Calculated properties

BEEF-vdW run on Ca4O12PbZr3 (space group Im-3m) (remark: without LO-TO splitting) finished: highest optical phonon frequency at Γ = 807 cm-1
DFT-PBEsol run on Ir2InCd (space group P4/mmm) (remark: without LO-TO splitting) finished: highest optical phonon frequency at Γ = 197 cm-1
MACE-MPA-0 (machine-learned potential) run on Cu2SnS3 (dicopper tin trisulfide) (space group Imm2), -2% equibiaxial strain in (001) (remark: without LO-TO splitting) finished: highest optical phonon frequency at Γ = 335 cm-1
PET-MAD-S 1.6+D3(BJ) (machine-learned potential) run on MoS4Sn (space group I-4) (remark: without LO-TO splitting) finished: highest optical phonon frequency at Γ = 426 cm-1
DFT-r2SCAN run on AlAsGa2Sb2 (space group P3m1) (remark: without LO-TO splitting) finished: highest optical phonon frequency at Γ = 332 cm-1
MACE-MPA-0+D3(BJ) (machine-learned potential) run on LiNSeTh (space group R-3m), +2.25% shear deformation between [11-20] and [1-100] (remark: without LO-TO splitting) finished: highest optical phonon frequency at Γ = 553 cm-1
DFT-HSE06 run on chalcopyrite zinc tin arsenide, uniaxial strain ∥ [001]: -1.6% (remark: without LO-TO splitting) finished: highest optical phonon frequency at Γ = 237 cm-1
DFT-PBEsol run on NiAgIn4 (space group P4/mmm) (remark: without LO-TO splitting) finished: highest optical phonon frequency at Γ = 190 cm-1
HISS+SOC run on CuTi3 (space group Pm-3n), at the lattice parameters of Ti3Au (remark: without LO-TO splitting) finished: highest optical phonon frequency at Γ = 298 cm-1
DFT-r2SCAN run on CdPb3Sn2Te6 (space group Amm2) (remark: without LO-TO splitting) finished: highest optical phonon frequency at Γ = 115 cm-1
DFT-r2SCAN run on Ge2SSn2Te3 (space group R3m) (remark: without LO-TO splitting) finished: highest optical phonon frequency at Γ = 211 cm-1
DFT (LDA) run on AsCdGeSb (space group Cc) (remark: without LO-TO splitting) finished: highest optical phonon frequency at Γ = 255 cm-1
DFT-PBEsol run on CuAgGa2Se2Te2 (space group P1) (remark: without LO-TO splitting) finished: highest optical phonon frequency at Γ = 232 cm-1
SOGGA run on Heusler Co2FeGa (remark: without LO-TO splitting) finished: highest optical phonon frequency at Γ = 273 cm-1
HISS+SOC run on CdTe4Zn3 (space group Amm2) (remark: without LO-TO splitting) finished: highest optical phonon frequency at Γ = 188 cm-1
DFT-HSE06 run on Ag2Ga2STe3 (space group C2), at 3 GPa (remark: without LO-TO splitting) finished: highest optical phonon frequency at Γ = 346 cm-1
DFT-PBEsol run on C2Cr2Sr (space group I4/mmm) (remark: without LO-TO splitting) finished: highest optical phonon frequency at Γ = 623 cm-1
optPBE-vdW run on AlAu3 (space group P4/mmm) (remark: without LO-TO splitting) finished: highest optical phonon frequency at Γ = 144 cm-1
r2SCAN+D3(BJ) run on ReS3TaTe (space group P3m1) (remark: without LO-TO splitting) finished: highest optical phonon frequency at Γ = 395 cm-1
DFT-r2SCAN run on B2 AlPd (space group Pm-3m) (remark: without LO-TO splitting) finished: highest optical phonon frequency at Γ = 237 cm-1
PET-OMat-S+D3(BJ) (machine-learned potential) run on Cd2HgMgTe4 (space group Amm2) (remark: without LO-TO splitting) finished: highest optical phonon frequency at Γ = 256 cm-1
GFN1-xTB (tight binding) run on skippenite (Bi2Se2Te), -1.5% equibiaxial strain in (0001) (remark: without LO-TO splitting) finished: highest optical phonon frequency at Γ = 213 cm-1 [lab value: unstrained Bi2Se2Te (rhombohedral tetradymite-type, R-3m): highest zone-centre phonon 159 cm⁻¹ (300 K, polarised micro-Raman)]
DFT-PBEsol run on HfTiLi (space group P4/nmm) (remark: without LO-TO splitting) finished: highest optical phonon frequency at Γ = 353 cm-1
MACE-MPA-0 (machine-learned potential) run on Al3RuTa2 (space group P6_3/mmc) (remark: without LO-TO splitting) finished: highest optical phonon frequency at Γ = 438 cm-1
DFT-PBEsol run on YAl2N3 (space group Imm2) (remark: without LO-TO splitting) finished: highest optical phonon frequency at Γ = 693 cm-1
DFT-HSE06 run on Al4SSb4Zn (space group R3m), +3.38% shear deformation between [0001] and [1-100] (remark: without LO-TO splitting) finished: highest optical phonon frequency at Γ = 440 cm-1
DFT-r2SCAN run on Mo8NbTaW2 (space group P-1), +2.4% equibiaxial strain in (100) (remark: without LO-TO splitting) finished: highest optical phonon frequency at Γ = 271 cm-1
PET-OMat-S (machine-learned potential) run on Ba4CuO6Zn (space group C2/m) (remark: without LO-TO splitting) finished: highest optical phonon frequency at Γ = 485 cm-1
r2SCAN+D3(BJ) run on BrS (space group Aea2) (remark: doubtful: it relaxed to a cell whose proportions differ from the given one's by over 8%; without LO-TO splitting) finished: highest optical phonon frequency at Γ = 575 cm-1
PET-OMAD-S (machine-learned potential) run on MgSeTeZn (space group R3m) (remark: without LO-TO splitting) finished: highest optical phonon frequency at Γ = 268 cm-1
DFT-PBEsol run on MoPdTa2 (space group P4/mmm) (remark: without LO-TO splitting) finished: highest optical phonon frequency at Γ = 239 cm-1
DFT-HSE06 run on GaLiMoOs (space group F-43m), at the lattice parameters of LiMoOsAl (remark: without LO-TO splitting) finished: highest optical phonon frequency at Γ = 457 cm-1